DFT results

According to PBEsol, Pb_Ta in TaNbC [P3m1, No. 156] (11.1% Pb) has a density of states within about 0.4 eV of the Fermi level of 0.377 states/eV per atom.
According to LDA, neutral V_S in Sr₂Pb₂O₃S [Fmm2, No. 42] (32-atom cell, from the pure elements) (remark: doubtful: it includes the strain energy of another functional's geometry) has a formation energy of 3.33 eV.
According to PBE+D3, InGaAl₂O₆ [R3, No. 146] has a calculated widest gap near the Fermi level of 3.237 eV and a calculated gap between filled and empty levels of 3.237 eV.
According to PBE, neutral V_Ga (site 2 of 6) in Ga₃As₂Sb [P3m1, No. 156] (36-atom cell) has a mean outward shift of the defect site's first shell of neighbours of -0.377 Å and a largest shift of a host atom of 0.415 Å.
According to BLYP, B20 manganese monosilicide(001) (8.9 Å film) (remark: doubtful: it includes the strain energy of another functional's geometry) has a surface energy of 1.40 J/m2.
At the PBEsol+D3 level, Hg_Na in nitratine (sodium nitrate) (1 in 8) (remark: doubtful: it includes the strain energy of another functional's geometry) shows a substitution energy of 4.51 eV.
According to LDA, a nanosheet of α-lead(II) oxide [P4/nmm, No. 129] (3 layers) has a cleavage energy of 0.33 J/m2.
At the PBE level, a neutral H interstitial in WMoN2 [P63/mmc] (32-atom cell) shows a density of states within about 0.4 eV of the Fermi level of 0.398 states/eV per atom.
At the PBE+D3(BJ) level, a neutral Pb vacancy in Mg5Pb [R32] (24-atom cell, Mg-rich) (remark: doubtful: it includes the strain energy of another functional's geometry) shows a formation energy of 1.04 eV.
At the HSE06@PBE level, InGaAlAs₃(010) [Imm2, No. 44] (4.1 Å film) shows a calculated band gap of 2.06 eV.
According to PBE, Ge_In (site 2 of 2) in In₃Al₂GaAs₃Sb₃ [Cm, No. 8] (16.7% Ge) (remark: doubtful) has a density of states within about 0.4 eV of the Fermi level of 0.152 states/eV per atom.
At the r2SCAN+D3(BJ) level, P_Se (next to 3 W) in ordered W₀.₅Mo₀.₅Se₂ [P6̄m2, No. 187] (1 in 16) shows a lattice constant a of 3.306 Å, a lattice constant c of 12.84 Å, a mean distance from the doped site to its 3 nearest neighbours of 2.399 Å and a change in volume per atom of -1.226 %.
At the PBE level, S substituting for P in B2PN [P-4m2] (12.5% S) (remark: doubtful) shows a net spin moment of the cell of 0.153 μB and a largest spin moment on one atom of 0.003 μB.
At the r2SCAN+rVV10 level, CoNi(112̄0) [R3̄m, No. 166] (4.9 Å film) (remark: doubtful: it includes the strain energy of another functional's geometry) shows a surface energy of 2.81 J/m2.
According to PBEsol, ordered Si₀.₇₅Ge₀.₂₅O₂ [R3̄, No. 148] has a lattice constant a of 6.467 Å and a lattice constant c of 7.642 Å.
At the rev-vdW-DF2 level, Nb substituting for Ti in PbTiSe3 [R3m] (14.3% Nb) shows a lattice constant a of 3.733 Å, a lattice constant c of 30.98 Å, a mean distance from the doped site to its 6 nearest neighbours of 2.638 Å and a change in volume per atom of 0.108 %.
At the LDA level, wurtzite cadmium sulfide [P6₃mc, No. 186] shows a calculated smallest direct gap of 1.240 eV. In the lab, it shows a band gap of 2.5 eV.
At the PBE level, neutral V_Se (4-fold site) in a sheet of SrHfSe₆ (32-atom cell) shows a height between the outermost atoms of 8.957 Å, a mean outward shift of the defect site's first shell of neighbours of 0.068 Å and a largest shift of a host atom of 0.147 Å.
At the PBE+D3(BJ) level, wurtzite lithium chloride(112̄0) (5.9 Å film) shows an ionization potential of 7.43 eV.
At the TPSS level, a nanosheet of ScTeI (remark: doubtful) shows an ionization potential of 5.92 eV.
At the LDA level, CsRbLiInCl₆ [F4̄3m, No. 216] (remark: doubtful: it includes the strain energy of another functional's geometry) shows an energy of mixing from Rb2LiInCl6 and Cs2LiInCl6 in the Fm-3m structure of 0.973 meV/atom.
According to PBE, Ni_Co in cobalt triantimonide (CoSb₃) [Im3̄, No. 204] (25% Ni) (remark: doubtful) has a net spin moment of the cell of 0.306 μB and a largest spin moment on one atom of 0.072 μB.
At the SevenNet-0 (machine-learned potential) level, PdNiSi [P3m1, No. 156] shows a bulk modulus of 134 GPa.
According to PET-OMAD-S (machine-learned potential), alpha-Sn [Fd-3m] has a bulk modulus of 42 GPa. As measured, it has a bulk modulus of 42.5 GPa (semiconducting form).
At the LAK level, neutral V_Zn (site 1 of 4) in zinc sulfide (ZnS) [R3m, No. 160] (32-atom cell) (remark: doubtful: the moment doesn't fit the electron count, so bands are partly filled on this k-mesh) shows a net spin moment of the cell of 0.959 μB and a largest spin moment on one atom of 0.138 μB.
At the WC level, fcc cobalt(001) (8.7 Å film) shows a magnetic moment of 1.70 μB/atom.
At the PBE level, the (001) surface plane of tantalum disilicide (TaSi₂) [Fddd, No. 70] (10.8 Å film) shows a density of states within about 0.2 eV of the Fermi level of 0.663 states/eV per atom.
At the PBEsol level, Ga substituting for Si (site 1 of 7) in SnSi7 [Cm] (14.3% Ga) shows a lattice constant a of 13.24 Å, a lattice constant b of 3.860 Å and a lattice constant c of 6.989 Å.
At the r2SCAN level, rock-salt lanthanum arsenide(001) (9.3 Å film) shows an electron affinity of 3.64 eV.
At the PBEsol level, titanium diantimonide (TiSb₂) [I4/mcm, No. 140] shows a volume of 21.0 Å³/atom. In experiments on TiSb2 (I4/mcm), the volume is 21.51 Å³/atom (293 K, diffraction).
At the PBE level, HfSn2GeO8 [P2/m] shows an electron effective mass of 0.22 m_e.
According to PBEsol, the (100) surface of NbW2 [I4/mmm] (6.4 Å film) (remark: doubtful: it includes the strain energy of another functional's geometry) has a surface energy of 3.80 J/m2.